the Boltzmann equation for a metal (on r2SCAN's electron-phonon coupling, with PBEsol's spin-orbit correction) run on tetragonal GePt3Y [P4mm] finished: mean free path of electrons at 300 K in r2SCAN, with any correction for spin-orbit coupling = 7.4 nm, phonon-limited resistivity at 300 K = 22.13 μΩ cm, resistivity at 300 K of a square wire 8 nm wide in r2SCAN, with any correction for spin-orbit coupling = 25.6 μΩ cm, Drude lifetime of the electrons at 300 K in r2SCAN, with any correction for spin-orbit coupling = 11.0 fs, ratio of the highest to the lowest resistivity by direction in r2SCAN, with any correction for spin-orbit coupling = 1.75, phonon-limited resistivity at 300 K along the best direction in r2SCAN, with any correction for spin-orbit coupling = 15.79 μΩ cm
Boltzmann equation in PET-MAD, on a structure that the potential relaxed and DFT didn't run on monoclinic Cu2S3Si [Cc], temperature: 300 finished: mean lattice thermal conductivity at 300 K by the Boltzmann equation in a learned potential = 2.83 W/(m K), lattice thermal conductivity in its best direction at 300 K by the Boltzmann equation in a learned potential = 3.32 W/(m K), lattice thermal conductivity in its worst direction at 300 K by the Boltzmann equation in a learned potential = 2.28 W/(m K), ratio of the best direction's lattice thermal conductivity to the worst's at 300 K by the Boltzmann equation in a learned potential = 1.46, mean lattice thermal conductivity with one isotope of each element at 300 K by the Boltzmann equation in a learned potential = 2.84 W/(m K), mean width of the phonons, as a share of their frequency, at 300 K by the Boltzmann equation in a learned potential = 4.74 % [experiment: thermal conductivity 1.2 W/(m K) (low-temperature allotrope, polycrystal, 298 K)]
perturbation theory (r2SCAN) run on hexagonal AlS (aluminum monosulfide) [P63/mmc] finished: electronic permittivity, as AMSET was given it = 5.3
r2SCAN run on cubic IrMgSb(110) [F-43m] finished: work function = 4.19 eV
Boltzmann equation in r2SCAN+rVV10, with Mg's mass set to 200.6 run on tetragonal HgMgTe2 [I-42d], temperature: 300, mass of: Mg, mass: 200.6 finished: mean lattice thermal conductivity at 300 K by the Boltzmann equation in r2SCAN, with one element's mass changed = 0.93 W/(m K), lattice thermal conductivity in its best direction at 300 K by the Boltzmann equation in r2SCAN, with one element's mass changed = 0.97 W/(m K), lattice thermal conductivity in its worst direction at 300 K by the Boltzmann equation in r2SCAN, with one element's mass changed = 0.92 W/(m K), ratio of the best direction's lattice thermal conductivity to the worst's at 300 K by the Boltzmann equation in r2SCAN, with one element's mass changed = 1.06, mean lattice thermal conductivity with one isotope of each element at 300 K by the Boltzmann equation in r2SCAN, with one element's mass changed = 0.94 W/(m K), mean width of the phonons, as a share of their frequency, at 300 K by the Boltzmann equation in r2SCAN, with one element's mass changed = 3.51 %
r2SCAN run on monoclinic gallium(III) sulfide [Cc] finished: bulk modulus = 38 GPa [experiment: bulk modulus 49 GPa (powder, high-pressure X-ray diffraction data of Lai et al.)]
r2SCANh run on orthorhombic GeO8Ti3 [C222] finished: magnetic moment = 0.00 μB/atom
r2SCAN run on hexagonal CrN2 (chromium dinitride) [P63/mmc] finished: density = 5.69 g/cm³, energy above competing phases = 235 meV/atom, cohesive energy = 4.70 eV/atom
r2SCAN+U run on triclinic O5PSnV [P-1] (remark: without scattering by spins) finished: lattice thermal conductivity along a at 300 K by the Boltzmann equation in r2SCAN+U = 2.57 W/(m K), lattice thermal conductivity along b at 300 K by the Boltzmann equation in r2SCAN+U = 2.73 W/(m K), lattice thermal conductivity along c at 300 K by the Boltzmann equation in r2SCAN+U = 2.35 W/(m K), lattice thermal conductivity in its best direction at 300 K by the Boltzmann equation in r2SCAN+U = 2.77 W/(m K), mean lattice thermal conductivity with one isotope of each element at 300 K by the Boltzmann equation in r2SCAN+U = 2.52 W/(m K)
r2SCAN+U run on rhombohedral NiTeO3 (nickel tellurite) [R-3] finished: magnetic moment = 0.00 μB/atom
r2SCAN run on tetragonal Ni2Si (dinickel silicide) [I4/mmm], (310)-oriented surface, nonmagnetic calculation finished: surface energy = 1.73 J/m2
r2SCAN+rVV10 run on monoclinic SrAl4O7 (strontium dialuminate) [C2/c] finished: formation energy = -3.35 eV/atom
r2SCAN run on otavite (cadmium carbonate) [R-3c] finished: lattice thermal conductivity in its best direction at 300 K by the Boltzmann equation in r2SCAN = 4.48 W/(m K)
r2SCAN run on hexagonal GeMnNb [P-62m] finished: magnetic moment = 0.00 μB/atom
r2SCAN+rVV10 run on tetragonal Ni2Sb2Sm [P4/nmm] finished: density = 8.83 g/cm³, energy above competing phases = 20 meV/atom, states at Fermi level = 0.39 per eV per atom
Boltzmann equation in r2SCAN run on yttrium aluminum garnet (YAG) finished: share of the lattice thermal conductivity that is tunnelling between modes at 300 K by the Boltzmann equation in r2SCAN = 11.00 %, ratio of the best direction's lattice thermal conductivity to the worst's at 300 K by the Boltzmann equation in r2SCAN = 1.00, lattice thermal conductivity in its worst direction at 300 K by the Boltzmann equation in r2SCAN = 9.63 W/(m K), mean width of the phonons, as a share of their frequency, at 300 K by the Boltzmann equation in r2SCAN = 1.30 %, mean lattice thermal conductivity in r2SCAN at 300 K = 9.6 W/(m K) [experiment: thermal conductivity 10 W/(m K) (YAG)]